Computed values

SCAN+rVV10 run on HfZrCoNi (space group #38) (remark: doubtful: it includes the strain energy of another functional's geometry) finished: formation enthalpy = -0.44 eV/atom
r2SCAN meta-GGA run on Na₂NiO₂ (space group #164) finished: volume = 14.3 Å³/atom; vs experiment: Na2NiO2 (Cmc21): volume = 11.84 Å³/atom (diffraction)
HSE06 hybrid DFT run on HgBeZn₂S₂Se₂ (space group #3) finished: a = 5.481 angstrom, b-axis lattice constant = 5.568 angstrom, unit-cell parameter c = 5.571 angstrom, calculated density = 5.494 g/cm^3, average nearest-neighbor distance ⟨d_NN⟩ = 2.288 angstrom, angle β between the conventional lattice vectors a and c = 90.63 deg
HSE12s run on Hg₂SnGeAs₄ (space group #121) finished: volume = 26.8 Å³/atom
DFT-LDA run on Mn₂OSe (space group #43) finished: theoretical E_g^dir = 1.126 eV
HSE06 hybrid DFT run on LiCuZn₂ (space group #194) (remark: doubtful: it includes the strain energy of another functional's geometry) finished: formation enthalpy = -0.03 eV/atom
DFT (PBEsol) run on K₂BaTa₂O₇ (space group #139) finished: θ_D from the mean sound velocity = 410.4 K
DFT (PBEsol) run on LuCu₄In (space group #216), +2.4% (001) biaxial strain finished: average DOS within approximately ±0.2 eV of the Fermi level = 0.117 states/eV per atom, elastic strain energy = 9.999 meV atom⁻¹, mean in-plane stress (negative in compression) = 4.376 GPa
DFT (PBEsol) run on ordered Sn₁.₅Ge₀.₅C (space group #8) finished: average DOS within approximately ±0.4 eV of the Fermi level = 0.115 states/eV per atom, maximum zone-centre vibrational frequency of the computational cell = 562.4 cm^-1
r2SCAN meta-GGA run on lonsdaleite (C) finished: bulk modulus K = 451 GPa; vs experiment: C (diamond, Fd-3m): bulk modulus = 443 GPa
LAK run on BaAgSiGe₂ (space group #107) finished: average DOS within approximately ±0.2 eV of the Fermi level = 0.212 states/eV per atom
DFT (PBEsol) run on TaCuGeSi (space group #129) finished: bulk modulus K = 172 GPa
optB88-vdW run on KH2I (space group Pmmn) finished: theoretical band gap = 4.34 eV
WC run on cubic perovskite SrFeO3 (space group Pm-3m), +4.5% uniaxial strain along [001] finished: net magnetic moment μ = 0.69 Bohr magnetons per atom; vs experiment: unstrained SrFeO3 (Pm-3m): saturation moment per atom = 0.7 μB (in a saturating field, 4 K, pulsed-field magnetization along [111])
DFT (PBEsol) run on Mg2Cd2SeS3 (space group P1) finished: orientationally averaged effective hole mass (harmonic average) = 0.551 m_0, polycrystalline shear modulus in the Voigt-Reuss-Hill approximation = 16.48 GPa, Hill-averaged Young's modulus = 44.42 GPa, maximum zone-centre vibrational frequency of the computational cell = 352.6 cm^-1, enthalpy of mixing ΔH_mix from the Pc end members MgCdSe₂ and MgCdS₂ = 12.87 meV atom⁻¹, VRH Poisson's ratio = 0.348
DFT (PBEsol) run on KGaTe2 (space group I4/mcm) finished: average electron effective mass = 0.25 m_0
HSE06 hybrid DFT run on FeAl (space group Imma), +3% biaxial strain in the (001) plane (remark: doubtful: it relaxed to a cell whose proportions differ from the given one's by over 8%) finished: minimum optical phonon frequency ω_min at the Γ point (imaginary modes negative) = 75.64 cm^-1
DFT (PBEsol) run on CdPb₂S₃ (space group #71), -0.8% (001) biaxial strain finished: minimum optical phonon frequency ω_min at the Γ point (imaginary modes negative) = 14.90 cm^-1
DFT (PBEsol) run on RbSrCO₃F (space group #187), +2% (101̄0) biaxial strain finished: minimum optical phonon frequency ω_min at the Γ point (imaginary modes negative) = 73.96 cm^-1, orientationally averaged electronic relative permittivity ε_r,∞ = 2.419, directionally averaged long-wavelength refractive index = 1.555
r2SCAN+D3(BJ) run on Li₂H₄O₂BrI (space group #25), -0.5% [001] uniaxial strain finished: minimum optical phonon frequency ω_min at the Γ point (imaginary modes negative) = 46.02 cm^-1, orientationally averaged electronic relative permittivity ε_r,∞ = 3.029, directionally averaged long-wavelength refractive index = 1.740
WC run on In3GaP4 (space group Pmm2) finished: volume = 24.5 Å³/atom
r2SCAN meta-GGA run on HfTiMoCu (space group #216) finished: electron-phonon coupling constant λ = 0.357, electron mean free path at 300 K = 5.513 nm
HISS run on CuSbSe (space group #62) finished: volume = 24.9 Å³/atom
r2SCAN meta-GGA run on CaTiPt2Al (space group I-4m2) finished: calculated density = 8.710 g/cm^3, average nearest-neighbor distance ⟨d_NN⟩ = 2.681 angstrom, a = 4.117 angstrom, unit-cell parameter c = 11.36 angstrom, ⟨d⟩ from the Ca site to its 16 NNs = 3.355 angstrom